At the r2SCAN+U level, Mn3V2O8 [Cmce] (at 300 K) shows a lattice thermal conductivity (a) of 4.0 W/(m K), a lattice thermal conductivity (b) of 3.7 W/(m K) and a lattice thermal conductivity (c) of 4.5 W/(m K).
According to DFT-r2SCAN, monoclinic BaBe(PO<sub>4</sub>)F [Cc] (300 K) has a lattice thermal conductivity of 2.0 W/(m K), an isotopically pure lattice thermal conductivity of 2.0 W/(m K), a lattice thermal conductivity in 100 nm grains of 1.7 W/(m K), a lattice thermal diffusivity of 0.93 mm²/s, an isochoric heat capacity of 2.18 MJ/(m³ K) and a heat capacity weighted anharmonic linewidth percent of frequency of 2.2.
According to r2SCAN+U, rhombohedral Ba<sub>2</sub>MnTiO<sub>6</sub> [R-3m] (300 K) has a lattice thermal conductivity (a) of 5.2 W/(m K), a lattice thermal conductivity (b) of 5.2 W/(m K) and a lattice thermal conductivity (c) of 5.9 W/(m K).
According to r2SCAN+rVV10, monoclinic CuBr<sub>2</sub> [C2/m] (300 K) has a lattice thermal conductivity of 2.9 W/(m K), an isotopically pure lattice thermal conductivity of 2.9 W/(m K), a lattice thermal conductivity in 100 nm grains of 2.2 W/(m K), a lattice thermal diffusivity of 1.8 mm²/s, an isochoric heat capacity of 1.59 MJ/(m³ K) and a heat capacity weighted anharmonic linewidth percent of frequency of 7.4.
According to DFT-r2SCAN, orthorhombic BiInO<sub>3</sub> [Pnma] (300 K) has a lattice thermal conductivity of 2.7 W/(m K), an isotopically pure lattice thermal conductivity of 2.7 W/(m K), a lattice thermal conductivity in 100 nm grains of 2.1 W/(m K), a lattice thermal diffusivity of 1.0 mm²/s, an isochoric heat capacity of 2.55 MJ/(m³ K) and a heat capacity weighted anharmonic linewidth percent of frequency of 4.3.
At the DFT-r2SCAN level, tetragonal Sr<sub>4</sub>CaO<sub>5</sub> [I4/m] (300 K) shows a lattice thermal conductivity of 6.4 W/(m K), an isotopically pure lattice thermal conductivity of 6.4 W/(m K), a lattice thermal conductivity in 100 nm grains of 3.3 W/(m K), a lattice thermal diffusivity of 2.9 mm²/s, an isochoric heat capacity of 2.23 MJ/(m³ K) and a heat capacity weighted anharmonic linewidth percent of frequency of 3.6.
According to DFT-r2SCAN, hexagonal NaBe<sub>4</sub>SbO<sub>7</sub> [P6<sub>3</sub>mc] (300 K) has a lattice thermal conductivity of 18 W/(m K), an isotopically pure lattice thermal conductivity of 18 W/(m K), a lattice thermal conductivity in 100 nm grains of 9.2 W/(m K), a lattice thermal diffusivity of 6.2 mm²/s, an isochoric heat capacity of 2.90 MJ/(m³ K) and a heat capacity weighted anharmonic linewidth percent of frequency of 1.5.
At the DFT-r2SCAN level, monoclinic La<sub>2</sub>MgHfO<sub>6</sub> [P2<sub>1</sub>/c] (600 K) shows a lattice thermal conductivity (a) of 2.3 W/(m K), a lattice thermal conductivity (b) of 2.0 W/(m K) and a lattice thermal conductivity (c) of 2.3 W/(m K).
At the DFT-r2SCAN level, BaMg2O3 [Immm] (at 600 K) shows a lattice thermal conductivity (a) of 4.9 W/(m K), a lattice thermal conductivity (b) of 5.7 W/(m K) and a lattice thermal conductivity (c) of 4.0 W/(m K).
According to DFT-r2SCAN, orthorhombic Cu<sub>2</sub>FeSiS<sub>4</sub> [Pmn2<sub>1</sub>] (600 K) has a lattice thermal conductivity of 2.8 W/(m K), an isotopically pure lattice thermal conductivity of 2.8 W/(m K), a lattice thermal conductivity in 100 nm grains of 1.7 W/(m K), a lattice thermal diffusivity of 1.2 mm²/s, an isochoric heat capacity of 2.24 MJ/(m³ K) and a heat capacity weighted anharmonic linewidth percent of frequency of 5.1.
According to r2SCAN+U, MgGaMoO4 [Imma] (at 600 K) has a lattice thermal conductivity (a) of 14 W/(m K), a lattice thermal conductivity (b) of 14 W/(m K) and a lattice thermal conductivity (c) of 12 W/(m K).
At the DFT-r2SCAN level, orthorhombic LiCrSnS<sub>4</sub> [Imma] (300 K) shows a lattice thermal conductivity of 10 W/(m K), an isotopically pure lattice thermal conductivity of 11 W/(m K), a lattice thermal conductivity in 100 nm grains of 5.0 W/(m K), a lattice thermal diffusivity of 5.6 mm²/s, an isochoric heat capacity of 1.84 MJ/(m³ K) and a heat capacity weighted anharmonic linewidth percent of frequency of 0.82.
At the r2SCAN+rVV10 level, orthorhombic Ba<sub>2</sub>OI<sub>2</sub> [Ibam] (600 K) shows a lattice thermal conductivity (a) of 0.37 W/(m K), a lattice thermal conductivity (b) of 0.39 W/(m K) and a lattice thermal conductivity (c) of 0.88 W/(m K).
According to r2SCAN+rVV10, tetragonal Cu<sub>2</sub>MoSe<sub>4</sub> [I-42m] (600 K) has a lattice thermal conductivity (a) of 3.0 W/(m K), a lattice thermal conductivity (b) of 3.0 W/(m K) and a lattice thermal conductivity (c) of 0.67 W/(m K).
At the DFT-r2SCAN level, monoclinic LaYO<sub>3</sub> [P2<sub>1</sub>/m] (600 K) shows a lattice thermal conductivity (a) of 2.2 W/(m K), a lattice thermal conductivity (b) of 3.6 W/(m K) and a lattice thermal conductivity (c) of 3.0 W/(m K).
At the r2SCAN+rVV10 level, monoclinic Sr<sub>5</sub>P<sub>8</sub> [C2/m] (600 K) shows a lattice thermal conductivity (a) of 1.5 W/(m K), a lattice thermal conductivity (b) of 1.5 W/(m K) and a lattice thermal conductivity (c) of 1.6 W/(m K).
According to r2SCAN+U, trigonal ZnNiMnF<sub>6</sub> [P-31c] (300 K) has a lattice thermal conductivity (a) of 5.9 W/(m K), a lattice thermal conductivity (b) of 5.9 W/(m K) and a lattice thermal conductivity (c) of 4.6 W/(m K).
At the r2SCAN+rVV10 level, rhombohedral Rb<sub>6</sub>OBr<sub>4</sub> [R-3c] (300 K) shows a lattice thermal conductivity (a) of 0.33 W/(m K), a lattice thermal conductivity (b) of 0.33 W/(m K) and a lattice thermal conductivity (c) of 0.54 W/(m K).
According to DFT-r2SCAN, Ba2AlNbO6 [Fm-3m] (at 600 K) has a lattice thermal conductivity of 4.3 W/(m K), an isotopically pure lattice thermal conductivity of 4.3 W/(m K), a lattice thermal conductivity in 100 nm grains of 3.3 W/(m K), a lattice thermal diffusivity of 1.4 mm²/s, an isochoric heat capacity of 3.06 MJ/(m³ K) and a heat capacity weighted anharmonic linewidth percent of frequency of 4.6.
At the DFT-r2SCAN level, monoclinic TiGe<sub>2</sub>O<sub>6</sub> [C2/c] (600 K) shows a lattice thermal conductivity (a) of 1.5 W/(m K), a lattice thermal conductivity (b) of 1.5 W/(m K) and a lattice thermal conductivity (c) of 2.4 W/(m K).
According to DFT-r2SCAN, CuRhAsO6 [P-31c] (at 300 K) has a lattice thermal conductivity (a) of 9.2 W/(m K), a lattice thermal conductivity (b) of 9.2 W/(m K) and a lattice thermal conductivity (c) of 5.3 W/(m K).
At the r2SCAN+U level, tetragonal Mn<sub>2</sub>TiO<sub>4</sub> [P4<sub>3</sub>22] (300 K) shows a lattice thermal conductivity of 7.1 W/(m K), an isotopically pure lattice thermal conductivity of 7.1 W/(m K), a lattice thermal conductivity in 100 nm grains of 3.8 W/(m K), a lattice thermal diffusivity of 2.5 mm²/s, an isochoric heat capacity of 2.81 MJ/(m³ K) and a heat capacity weighted anharmonic linewidth percent of frequency of 3.1.
According to r2SCAN+U, AlCrO₆Sb [P4₂nm, tetragonal] (absolute temperature 600 K) has a lattice thermal conductivity (a) of 8.1 W/(m K), a lattice thermal conductivity (b) of 8.1 W/(m K) and a lattice thermal conductivity (c) of 8.4 W/(m K).
According to r2SCAN+rVV10, BaSrMgS3 [Pnma] (at 300 K) has a lattice thermal conductivity of 2.3 W/(m K), an isotopically pure lattice thermal conductivity of 2.3 W/(m K), a lattice thermal conductivity in 100 nm grains of 1.6 W/(m K), a lattice thermal diffusivity of 1.6 mm²/s, an isochoric heat capacity of 1.48 MJ/(m³ K) and a heat capacity weighted anharmonic linewidth percent of frequency of 1.9.
At the r2SCAN+rVV10 level, rhombohedral MgHgTe<sub>2</sub> [R3m] (300 K) shows a lattice thermal conductivity (a) of 1.8 W/(m K), a lattice thermal conductivity (b) of 1.8 W/(m K) and a lattice thermal conductivity (c) of 1.1 W/(m K).
According to DFT-r2SCAN, monoclinic La<sub>2</sub>SiO<sub>5</sub> [C2/c] (600 K) has a lattice thermal conductivity (a) of 1.3 W/(m K), a lattice thermal conductivity (b) of 0.98 W/(m K) and a lattice thermal conductivity (c) of 1.1 W/(m K).
At the r2SCAN+U level, orthorhombic GdMnO<sub>3</sub> [Pnma] (600 K) shows a lattice thermal conductivity of 3.1 W/(m K), an isotopically pure lattice thermal conductivity of 3.1 W/(m K), a lattice thermal conductivity in 100 nm grains of 2.6 W/(m K), a lattice thermal diffusivity of 0.92 mm²/s, an isochoric heat capacity of 3.34 MJ/(m³ K) and a heat capacity weighted anharmonic linewidth percent of frequency of 4.2.
At the r2SCAN+rVV10 level, chalcopyrite CuGaTe<sub>2</sub> (300 K) shows a lattice thermal conductivity of 13 W/(m K), an isotopically pure lattice thermal conductivity of 13 W/(m K), a lattice thermal conductivity in 100 nm grains of 5.4 W/(m K), a lattice thermal diffusivity of 8.8 mm²/s, an isochoric heat capacity of 1.48 MJ/(m³ K) and a heat capacity weighted anharmonic linewidth percent of frequency of 0.99. Measurements on it find a thermal conductivity of 0.064 W/(cm K) (chalcopyrite).
At the r2SCAN+U level, crednerite CuMnO<sub>2</sub> (300 K) shows a lattice thermal conductivity (a) of 10 W/(m K), a lattice thermal conductivity (b) of 28 W/(m K) and a lattice thermal conductivity (c) of 31 W/(m K).
According to DFT-r2SCAN, orthorhombic AlSnO(BO<sub>3</sub>) [Pnma] (600 K) has a lattice thermal conductivity (a) of 3.2 W/(m K), a lattice thermal conductivity (b) of 5.0 W/(m K) and a lattice thermal conductivity (c) of 3.2 W/(m K).
According to DFT-r2SCAN, Nd2SiO5 [P21/c] (at 300 K) has a lattice thermal conductivity (a) of 3.3 W/(m K), a lattice thermal conductivity (b) of 2.8 W/(m K) and a lattice thermal conductivity (c) of 3.8 W/(m K). As measured, Nd2SiO5 (P21/c) has a thermal conductivity of 2.26 W/(m K) (polycrystal, 295 K, hot disk).
At the DFT-r2SCAN level, tetragonal CaMoO<sub>4</sub> [I4<sub>1</sub>/amd] (300 K) shows a lattice thermal conductivity of 2.7 W/(m K), an isotopically pure lattice thermal conductivity of 2.7 W/(m K), a lattice thermal conductivity in 100 nm grains of 2.3 W/(m K), a lattice thermal diffusivity of 1.3 mm²/s, an isochoric heat capacity of 2.12 MJ/(m³ K) and a heat capacity weighted anharmonic linewidth percent of frequency of 5.1. In experiments on CaMoO4 (scheelite, I41/a), the thermal conductivity is 0.04 W/(cm K) (single crystal).